Computed values

Task: estimate the DFT-PBE result for V4CN3 in #65 (remark: without LO-TO splitting).
Answer: maximum zone-center phonon frequency (no LO-TO splitting) 713 1/cm

Task: estimate the PBE+D3 result for an ultrathin sheet of BiTeCl (εxx = +1.6%, other strain components zero, x ∥ shortest lattice vector) (remark: without LO-TO splitting).
Answer: maximum zone-center phonon frequency (no LO-TO splitting) 186 1/cm

Q: What does DFT-r2SCAN give for ZrN (zirconium nitride) in #194 (-0.8% (0001) biaxial strain) (remark: without LO-TO splitting)?
A: The maximum zone-center phonon frequency (no LO-TO splitting) is 623 1/cm.

Task: estimate the DFT-PBEsol result for an ultrathin sheet of Sb2Te3 (remark: without LO-TO splitting).
Answer: maximum zone-center phonon frequency (no LO-TO splitting) 176 1/cm

Task: estimate the DFT-PBEsol result for ordered Sn0.5Si0.5O2 in #65 ((001) biaxial strain, ε∥ = -3%, ε⊥ = 0) (remark: without LO-TO splitting).
Answer: maximum zone-center phonon frequency (no LO-TO splitting) 915 1/cm

Task: estimate the PET-OMAD-S (machine-learned potential) result for Sn3N4 (tin nitride) in #159 (remark: without LO-TO splitting).
Answer: maximum zone-center phonon frequency (no LO-TO splitting) 759 1/cm

Measurements on unstrained GaSe (hexagonal layered (beta), P63/mmc) find a highest zone-centre phonon of 306.4 cm⁻¹ (single crystal, Raman scattering).
Q: What does PBE+D3(BJ) give for β-GaSe (-1% (0001) biaxial strain) (remark: without LO-TO splitting)?
A: The maximum zone-center phonon frequency (no LO-TO splitting) is 308 1/cm.

Q: What does PET-MAD-S 1.6+D3(BJ) (machine-learned potential) give for ordered In0.25Ga0.75Se in #156 (remark: without LO-TO splitting)?
A: The maximum zone-center phonon frequency (no LO-TO splitting) is 298 1/cm.

Q: What does DFT-PBE give for TiAl2 in Cmmm (+2.25% uniaxial strain along [001]) (remark: without LO-TO splitting)?
A: The maximum zone-center phonon frequency (no LO-TO splitting) is 342 1/cm.

Task: estimate the DFT-PBEsol result for TiAlN2 (titanium aluminum nitride) in #123 (remark: without LO-TO splitting).
Answer: maximum zone-center phonon frequency (no LO-TO splitting) 602 1/cm

Task: estimate the PET-OMAD-S (machine-learned potential) result for AlGaNP in #160 (remark: without LO-TO splitting).
Answer: maximum zone-center phonon frequency (no LO-TO splitting) 536 1/cm

Task: estimate the GFN1-xTB (tight binding) result for ordered In0.2Ga0.6Al0.2P in #160 (remark: without LO-TO splitting).
Answer: maximum zone-center phonon frequency (no LO-TO splitting) 396 1/cm

Q: What does DFT (LDA) give for YHF2 in P4/mmm (remark: without LO-TO splitting)?
A: The maximum zone-center phonon frequency (no LO-TO splitting) is 1424 1/cm.

Task: estimate the SevenNet-0 (machine-learned potential) result for Zn2RbBO3Br2 in #155 (remark: without LO-TO splitting).
Answer: maximum zone-center phonon frequency (no LO-TO splitting) 1211 1/cm

Q: What does MACE-MPA-0 (machine-learned potential) give for WTiGe2Si2 in #5 (remark: without LO-TO splitting)?
A: The maximum zone-center phonon frequency (no LO-TO splitting) is 356 1/cm.

Experiment gives unstrained ZnS (F-43m) a highest zone-centre phonon of 277 cm⁻¹ (Raman scattering at room temperature).
Task: estimate the DFT-r2SCAN result for 8H-ZnS (+4.5% uniaxial deformation along [0001]) (remark: without LO-TO splitting).
Answer: maximum zone-center phonon frequency (no LO-TO splitting) 326 1/cm

Q: What does DFT (LDA) give for a sheet of TiSnSSe3 (remark: without LO-TO splitting)?
A: The maximum zone-center phonon frequency (no LO-TO splitting) is 358 1/cm.

In experiments on SrTiO3 (Pm-3m), the highest zone-centre phonon is 544 cm⁻¹ (cubic perovskite, single crystal, 300 K, infrared ellipsometry).
Q: What does PET-OMat-S+D3(BJ) (machine-learned potential) give for cubic SrTiO3 in Pm-3m (remark: without LO-TO splitting)?
A: The maximum zone-center phonon frequency (no LO-TO splitting) is 530 1/cm.

Q: What does DFT-PBEsol give for intermetallic Ag2NiSn in #225 (remark: without LO-TO splitting)?
A: The maximum zone-center phonon frequency (no LO-TO splitting) is 165 1/cm.

Task: estimate the PET-OMat-S (machine-learned potential) result for cubic CsO4Cl in F-43m (remark: without LO-TO splitting).
Answer: maximum zone-center phonon frequency (no LO-TO splitting) 1011 1/cm

Task: estimate the SevenNet-l3i5 (machine-learned potential) result for KScZr2O6 (potassium scandium zirconium oxide) in #38 (remark: without LO-TO splitting).
Answer: maximum zone-center phonon frequency (no LO-TO splitting) 759 1/cm

Q: What does MACE-MPA-0 (machine-learned potential) give for AuO2 (gold oxide) in #136 (remark: without LO-TO splitting)?
A: The maximum zone-center phonon frequency (no LO-TO splitting) is 545 1/cm.

Q: What does PET-OMat-S+D3(BJ) (machine-learned potential) give for MgGeN2 in P3m1 (remark: without LO-TO splitting)?
A: The maximum zone-center phonon frequency (no LO-TO splitting) is 804 1/cm.

Q: What does SevenNet-l3i5 (machine-learned potential) give for InGa4AlAs6 (indium gallium aluminum arsenide) in #156 (remark: without LO-TO splitting)?
A: The maximum zone-center phonon frequency (no LO-TO splitting) is 324 1/cm.